Simulation summary

formula	space group	case	measured	method	remark	result
Al₂LaLuO₆	R32	under biaxial strain of -2.4% in the (0001) plane	-	rSCAN	-	effective mass of electrons 1.26 m₀
CoGe₃Nb₃Pd₂	Amm2	-	-	SevenNet-0 (machine-learned potential)	-	Voigt–Reuss–Hill shear modulus 33.34 GPa; Young's modulus E in the Hill approximation 93.27 GPa
Cu2InAlO4	P-3m1	-	-	PBE	-	bulk modulus 138 GPa
FeNNa	P6₃mc	under biaxial strain of -0.5% in the (10-10) plane	-	PBE	without LO-TO splitting	maximum zone-center phonon frequency (no LO-TO splitting) 673 cm⁻¹
HfS₂SnTe₂	-	nanosheet, -3% in-plane uniaxial strain perpendicular to the shortest lattice vector	-	PBEsol	-	a-axis length 3.768 Å; b 6.591 Å; average distance from each atom to its closest neighbor 2.629 Å; vertical distance between the top and bottom atoms 3.346 Å; shortest bond length from Te to its first coordination sphere 2.869 Å; maximum distance from Te to its first-shell neighbors 2.957 Å
BCaPd₆Zr	P4mm	-	-	LAK	-	computed VBM–CBM gap 0.0 eV
Cr₄NiO₁₄Sr₅	C2/m	-	-	PBE+U	-	average volume per atom 13 Å³/atom
CuS₂Zn	P3m1	-	-	PBE	without LO-TO splitting	maximum zone-center phonon frequency (no LO-TO splitting) 311 cm⁻¹
O₅Rb₂Sn₂	P4/mmm	-	-	PBEsol	-	near-Fermi-level density of states (DOS, window half-width ≈ 0.2 eV) 0.093 states/eV per atom
CsCoO2	Cmce	-	ordered moment = 2.628 μB (for Co, 300 K, neutron powder diffraction)	PBE+U	-	highest spin magnetic moment among all atomic sites 2.830 μB
HfO₄Zn₂	Fd-3m	-	-	LDA	doubtful	m_h* (harmonic average over directions) 1.628 m₀
TlGaBi2	P4/mmm	+1.6% uniaxial strain along [100], other dimensions held	-	PBE	doubtful	average band velocity magnitude at E_F 6.037 10⁵ m/s